Computed values

## LaxNd1−xAlO3 (x = 0.762) (No. 221), random-alloy phase
r2SCAN results
volume: 10.8 Å³/atom

## Sc0.75Y0.25VO4 (I41/amd), random alloy
r2SCAN results
volume: 12.1 Å³/atom

## orthorhombic Y2BaO4 (No. 62)
r2SCAN results
volume: 15.6 Å³/atom

## trigonal Tc2CdO8 (No. 164)
r2SCAN+rVV10 results
volume: 14.8 Å³/atom

## Cu2HgSiSe0.417S3.583 (Pmn21), random alloy
r2SCAN results
volume: 19.5 Å³/atom

## trigonal Cu2YbLiP2 (No. 164)
r2SCAN results
volume: 14.8 Å³/atom

## triclinic PuRbH2Br8 (No. 2)
r2SCAN+rVV10 results
volume: 29.9 Å³/atom

## epsilon-Fe2N
r2SCAN results
volume: 10.1 Å³/atom
lab value: volume 9.75 Å³/atom (diffraction)

## SnxHf1−xO2 (x = 0.738) (No. 136), random-alloy phase
r2SCAN results
volume: 12.2 Å³/atom

## Sr0.905Ba0.095TiO3 (Pm-3m), random alloy
r2SCAN results
volume: 12.1 Å³/atom

## Ba2LaNbO6 (C2/m)
r2SCAN results
volume: 16.2 Å³/atom
lab value: volume 15.61 Å³/atom (300 K, diffraction)

## B4 MgSe
r2SCAN+rVV10 results
volume: 26.1 Å³/atom

## Ta2O4.833Se0.167 (No. 15), random-alloy phase
r2SCAN results
volume: 12.4 Å³/atom

## BaCuGa2 (Cmcm)
r2SCAN results
volume: 22.8 Å³/atom

## Si2.25Fe0.75N4 (No. 176), random-alloy phase
r2SCAN results
volume: 10.9 Å³/atom

## Cr2.5V2.5Si3 (No. 140), random-alloy phase
r2SCAN results
volume: 12.7 Å³/atom